hexagonal Al1 N3 Ti4 (space group P6_3/mmc) | BEEF-vdW | elastic stiffness constant C33: 367 GPa | elastic stiffness constant C44: 158 GPa | elastic stiffness constant C66: 150 GPa
cubic potassium fluoride (space group Fm-3m) | vdW-DF2 | elastic stiffness constant C33: 75.7 GPa | elastic stiffness constant C44: 13.1 GPa | elastic stiffness constant C66: 13.1 GPa; vs expt.: C44 12.8 GPa (rock salt, single crystal)
CTGS (CTGS) | vdW-DF3-opt2 | elastic stiffness constant C33: 218 GPa | elastic stiffness constant C44: 29.1 GPa | elastic stiffness constant C66: 38.5 GPa; vs expt.: C33 225.1 GPa (impedance and pulse-echo), C44 39.02 GPa (4.2 K, ultrasonic pulse-echo), C66 44.2 GPa (langasite type, single crystal, 298 K, resonance-antiresonance)
α-gadolinium | vdW-DF3-opt2 | elastic stiffness constant C33: 74.5 GPa | elastic stiffness constant C44: 20.2 GPa | elastic stiffness constant C66: 23.6 GPa; vs expt.: C33 71.23 GPa (single crystal, 300 K), C44 20.7 GPa (hcp, single crystal, 298 K)
xenotime thulium phosphate | rVV10 | elastic stiffness constant C33: 367 GPa | elastic stiffness constant C44: 79.8 GPa | elastic stiffness constant C66: 21.2 GPa; vs expt.: C44 67 GPa (zircon, earlier measurement), C66 16 GPa (zircon, earlier measurement)
hexagonal pentatitanium trisilicide (space group P6_3/mcm) | r2SCAN+D4 | elastic stiffness constant C33: 290 GPa | elastic stiffness constant C44: 104 GPa | elastic stiffness constant C66: 93.9 GPa; vs expt.: C33 268 GPa (hexagonal Ti5Si3, 298 K), C44 93 GPa (hexagonal Ti5Si3, 298 K), C66 89.3 GPa (single crystal, rectangular parallelepiped resonance)
hexagonal cesium manganese bromide (space group P6_3/mmc) | vdW-DF-cx | elastic stiffness constant C33: 40.9 GPa | elastic stiffness constant C44: 4.7 GPa | elastic stiffness constant C66: 10.4 GPa; vs expt.: C33 39.3 GPa (single crystal, 298 K, ultrasonic phase comparison), C44 2.9 GPa (single crystal, 298 K, ultrasonic phase comparison)
cubic niobium nitride | r2SCANh | elastic stiffness constant C33: 715 GPa | elastic stiffness constant C44: 80.2 GPa | elastic stiffness constant C66: 80.2 GPa; vs expt.: C44 117 GPa (295 K, neutron scattering)
orthorhombic dicalcium cuprate (space group Immm) | AM05 | elastic stiffness constant C33: 270 GPa | elastic stiffness constant C44: 103 GPa | elastic stiffness constant C66: 37.2 GPa
BN (space group F-43m) | vdW-DF3-opt2 | elastic stiffness constant C33: 786 GPa | elastic stiffness constant C44: 450 GPa | elastic stiffness constant C66: 450 GPa; vs expt.: C44 480 GPa (cubic)
yttrium iron garnet (YIG) | BLYP | elastic stiffness constant C33: 220 GPa | elastic stiffness constant C44: 65.9 GPa | elastic stiffness constant C66: 65.9 GPa; vs expt.: C44 76.6 GPa (garnet, 298 K)
calcite-type iron carbonate | DFT (r2SCAN) | elastic stiffness constant C33: 132 GPa | elastic stiffness constant C44: 39.7 GPa | elastic stiffness constant C66: 53.1 GPa; vs expt.: C33 125 GPa (by Brillouin spectroscopy), C44 41 GPa (by Brillouin spectroscopy), C66 59 GPa (give or take 3, by Brillouin spectroscopy)
η′-Cu6Sn5 | revPBE | elastic stiffness constant C33: 116 GPa | elastic stiffness constant C44: 27.6 GPa | elastic stiffness constant C66: 32.3 GPa
C-type scandium oxide | revTPSS | elastic stiffness constant C33: 272 GPa | elastic stiffness constant C44: 87.5 GPa | elastic stiffness constant C66: 87.5 GPa
chalcopyrite ZnSnP2 (space group I-42d) | optB88-vdW | elastic stiffness constant C33: 101 GPa | elastic stiffness constant C44: 50.4 GPa | elastic stiffness constant C66: 50.0 GPa
MnWO4 (space group P2/c) | B3LYP | elastic stiffness constant C33: 260 GPa | elastic stiffness constant C44: 55.7 GPa | elastic stiffness constant C66: 18.8 GPa